DFT results

vdW-DF2 run on cubic ordered Ba0.5Sr0.5CrO3 (Fm-3m, #225), (001)-plane biaxial strain: +1% finished: density of states within about 0.2 eV of the Fermi energy = 0.758 states/eV per atom, largest atomic spin magnetic moment = 1.690 Bohr magnetons
PBE run on Al4PAs3 (Amm2) finished: computed direct band gap = 1.416 eV
PBE run on trigonal HgBe3S3Se (P3m1, #156) finished: effective mass of electrons = 0.30 mₑ
MACE-MPA-0+D3(BJ) (machine-learned potential) run on Cs3AgO (P63/mmc) finished: enthalpy of formation = -0.68 eV/atom
PET-OMat-S+D3(BJ) (machine-learned potential) run on tetragonal YInN2 (I4_1/amd, #141) (remark: without LO-TO splitting) finished: highest Γ-point phonon frequency = 498 cm^-1
PBE+U run on monoclinic Dy2Mn3Sb3O14 (C2/m, #12) finished: enthalpy of formation = -2.46 eV/atom
MACE-MPA-0 (machine-learned potential) run on tetragonal ordered Ta0.5Nb0.5Te4 (P422, #89) (remark: without LO-TO splitting) finished: highest Γ-point phonon frequency = 189 cm^-1
r²SCAN run on tetragonal CaMgHf2P4 (P4/mmm, #123) finished: V/N = 19.3 Å³ per atom
PBE run on BaNi2As2 (C2/m) finished: cell parameter a = 12.44 Å, length of lattice vector b = 4.167 Å, lattice constant c = 4.182 Å, theoretical density = 6.564 g/cc, mean nearest-neighbour distance = 2.572 Å, conventional unit cell angle β = 109.2 degrees
PBE run on NiFe (R-3m) finished: V/N = 11.3 Å³ per atom [experiment: NiFe (P4/mmm): volume = 11.49 Å³/atom (diffraction)]
r²SCAN run on orthorhombic GeAs2S2Te2 (Imm2, #44) finished: enthalpy of formation = 0.05 eV/atom
LDA run on orthorhombic AgSbF4 (Cmmm, #65) finished: computed direct band gap = 1.560 eV
GW (G0W0 from PBE) run on wurtzite AlN (P63mc), -1.5% biaxial strain in the (0001) plane finished: computed direct band gap = 5.838 eV [experiment: unstrained AlN (wurtzite, P63mc): band gap = 5.9 eV (300 K)]
optB88-vdW run on tetragonal SrPbNb2O6 (P4/mmm, #123), (001)-plane biaxial strain: +2% finished: density of states within about 0.2 eV of the Fermi energy = 0.333 states/eV per atom, E_strained − E_unstrained = 11.70 meV per atom, mean in-plane stress (negative in compression) = 6.665 GPa
revPBE+D3(BJ) run on Na2CO3 (C2/m) (remark: doubtful) finished: directionally averaged hole effective mass (harmonic mean) = 3.024 mₑ
PBE run on Sn3GeSi2N8 (Pm), +2% biaxial strain in the (001) plane finished: E_strained − E_unstrained = 7.252 meV per atom, mean in-plane stress (negative in compression) = 4.175 GPa